Calculated properties

Formula & Symmetry & Case & experimental value & Functional & Remark & Result \\
\hline
HfTiRu2 & Fm-3m & +2.4% biaxial strain in the (001) plane, other dimensions held & - & DFT (r2SCAN) & - & average DOS within approximately ±0.2 eV of the Fermi level 0.193 states/eV per atom; E_strained − E_unstrained 28.53 meV atom⁻¹; average of the two in-plane principal stresses (tension taken as positive) 11.53 GPa \\
Ga1 Pd1 Pt1 Ti1 & F-43m, no. 216 & - & - & hybrid DFT (HSE06) & - & average DOS within approximately ±0.2 eV of the Fermi level 0.576 states/eV per atom; average electron speed at the Fermi level 4.228 10⁵ m/s \\
Ga1 Hf1 Zr1 & P4/nmm, no. 129 & - & - & hybrid DFT (HSE06) & - & average DOS within approximately ±0.2 eV of the Fermi level 0.663 states/eV per atom \\
Al1 N4 Ru1 W2 & P3m1, no. 156 & - & - & hybrid DFT (HSE06) & - & average DOS within approximately ±0.2 eV of the Fermi level 0.384 states/eV per atom \\
Hf2 Sn1 & Cmmm, no. 65 & -1% equibiaxial strain in (100) & - & HSEsol & - & average DOS within approximately ±0.2 eV of the Fermi level 0.443 states/eV per atom; E_strained − E_unstrained 1.999 meV atom⁻¹; average of the two in-plane principal stresses (tension taken as positive) -1.592 GPa \\
Ta4Al2CN & P-3m1 & - & - & DFT (PBEsol) & - & average DOS within approximately ±0.2 eV of the Fermi level 0.273 states/eV per atom; Voigt–Reuss–Hill shear modulus 124.6 GPa; polycrystalline Young's modulus (Hill) 313.1 GPa; single-crystal elastic constant C11 353.8 GPa; single-crystal elastic constant C12 142.7 GPa; single-crystal elastic constant C13 144.3 GPa \\
Au1 Ni4 Sn3 & P4/mmm, no. 123 & same cell size and shape as Ni4AuGa3 & - & rev-vdW-DF2 & - & average DOS within approximately ±0.2 eV of the Fermi level 0.380 states/eV per atom \\
Al1 Ni1 Pd1 Zr1 & F-43m, no. 216 & - & - & DFT (PBEsol) & - & average DOS within approximately ±0.2 eV of the Fermi level 0.743 states/eV per atom; average electron speed at the Fermi level 3.655 10⁵ m/s \\
Al1 Ca1 Ni3 Zn1 & P2/m, no. 10 & -1.5% [100] uniaxial strain & - & hybrid DFT (HSE06) & - & average DOS within approximately ±0.2 eV of the Fermi level 0.382 states/eV per atom \\
Re1 Se1 Te1 & P3m1, no. 156 & - & - & vdW-DF-cx & - & average DOS within approximately ±0.2 eV of the Fermi level 0.783 states/eV per atom; average electron speed at the Fermi level 3.455 10⁵ m/s \\
Co1 Rb1 Se2 & I-4m2, no. 119 & - & - & DFT (LDA) & - & average DOS within approximately ±0.2 eV of the Fermi level 0.882 states/eV per atom \\
Ge2 Ru3 Ta1 & P4/mmm, no. 123 & under uniaxial strain of +1.6% in the [001] direction, other dimensions fixed & - & DFT (LDA) & - & average DOS within approximately ±0.2 eV of the Fermi level 0.606 states/eV per atom \\
Ir1 Mg1 Ru1 Ti1 & F-43m, no. 216 & -2% equibiaxial strain in (111) & - & DFT (LDA) & - & average DOS within approximately ±0.2 eV of the Fermi level 0.693 states/eV per atom; average electron speed at the Fermi level 4.434 10⁵ m/s \\
Au5 Cr2 Ir1 & I4/mmm, no. 139 & - & - & OFR2 & - & average DOS within approximately ±0.2 eV of the Fermi level 0.603 states/eV per atom; spin polarisation of the electronic states near the Fermi level 70.62 %; maximum spin magnetic moment on a single atom 3.627 μ_B \\
Ag1 Ge1 S2 Se1 & C2/m, no. 12 & +3% equibiaxial strain in (001) & - & optB88-vdW & - & average DOS within approximately ±0.2 eV of the Fermi level 0.619 states/eV per atom \\
Al2 In1 P2 Sb1 & P3m1, no. 156 & - & - & DFT (PBEsol) & - & average DOS within approximately ±0.2 eV of the Fermi level 0.158 states/eV per atom; Voigt–Reuss–Hill shear modulus 25.73 GPa; polycrystalline Young's modulus (Hill) 67.85 GPa; single-crystal elastic constant C11 95.25 GPa; single-crystal elastic constant C12 42.41 GPa; single-crystal elastic constant C13 40.60 GPa \\
In3 Ir1 Rh1 Ti3 & P-6, no. 174 & - & - & DFT (LDA) & doubtful: the average over energy may be far from the value at the Fermi level itself, and can even change the other way & average DOS within approximately ±0.2 eV of the Fermi level 0.518 states/eV per atom \\
Ba1 P4 Pd2 & I4/mmm, no. 139 & - & - & WC & - & average DOS within approximately ±0.2 eV of the Fermi level 0.285 states/eV per atom \\
Ga1 La1 Pd1 Sn1 & R3m, no. 160 & - & - & DFT (LDA) & - & average DOS within approximately ±0.2 eV of the Fermi level 0.492 states/eV per atom; average electron speed at the Fermi level 5.152 10⁵ m/s \\
Mg1 Sn2 & C2/c, no. 15 & - & - & DFT (PBEsol) & - & average DOS within approximately ±0.2 eV of the Fermi level 0.464 states/eV per atom; direction-averaged ωp 7.141 eV; direction-averaged resistivity scaling figure of merit (ρ0λ) 10.00 10⁻¹⁶ Ω m² \\
Se1 Ti1 & P63/mmc, no. 194 & +0.5% [0001] uniaxial strain & - & LDA (VWN) & - & average DOS within approximately ±0.2 eV of the Fermi level 0.558 states/eV per atom; average electron speed at the Fermi level 2.481 10⁵ m/s \\
Al2 Ti1 & P6/mmm, no. 191 & - & - & TM & - & average DOS within approximately ±0.2 eV of the Fermi level 0.970 states/eV per atom; average electron speed at the Fermi level 2.626 10⁵ m/s \\
NiRu & P4/mmm & - & - & DFT (PBEsol) & - & average DOS within approximately ±0.2 eV of the Fermi level 1.309 states/eV per atom; average electron speed at the Fermi level 3.850 10⁵ m/s \\
P1 Pt3 Y1 & P4mm, no. 99 & - & - & WC & - & average DOS within approximately ±0.2 eV of the Fermi level 0.458 states/eV per atom \\
Al2 Ge1 O1 & I-42d, no. 122 & - & - & r²SCAN+rVV10 & - & average DOS within approximately ±0.2 eV of the Fermi level 0.059 states/eV per atom \\
Mn1 Pr1 Si1 & P4/nmm, no. 129 & - & Mn1 Pr1 Si1 (Pmmn): ordered moment 2.86 μB (for Mn, 2 K, neutron powder diffraction) & DFT (PBEsol) & - & average DOS within approximately ±0.2 eV of the Fermi level 2.418 states/eV per atom; spin polarisation of the electronic states near the Fermi level 52.79 %; maximum spin magnetic moment on a single atom 1.980 μ_B \\
Ga3 P2 Se1 & Immm, no. 71 & - & - & hybrid DFT (HSE06) & - & average DOS within approximately ±0.2 eV of the Fermi level 0.148 states/eV per atom \\
beta1-Ni3Si & - & - & - & hybrid DFT (HSE06) & - & average DOS within approximately ±0.2 eV of the Fermi level 0.331 states/eV per atom; average electron speed at the Fermi level 1.929 10⁵ m/s \\
L12 NbRh3 & - & - & - & optPBE-vdW & - & average DOS within approximately ±0.2 eV of the Fermi level 0.607 states/eV per atom; average electron speed at the Fermi level 5.057 10⁵ m/s \\
Cu1 Ge1 P1 Te1 & R3m, no. 160 & - & - & WC & - & average DOS within approximately ±0.2 eV of the Fermi level 0.318 states/eV per atom; average electron speed at the Fermi level 4.488 10⁵ m/s; Voigt–Reuss–Hill shear modulus 12.17 GPa; polycrystalline Young's modulus (Hill) 34.46 GPa; single-crystal elastic constant C11 78.26 GPa; single-crystal elastic constant C12 70.32 GPa \\
ordered Sn0.4Si0.6 & Cm, no. 8 & same cell size and shape as Ge2Si3 & - & DFT (LDA) & - & average DOS within approximately ±0.2 eV of the Fermi level 0.092 states/eV per atom \\
Zr2N & R-3m & - & - & BLYP & - & average DOS within approximately ±0.2 eV of the Fermi level 0.777 states/eV per atom; average electron speed at the Fermi level 3.602 10⁵ m/s \\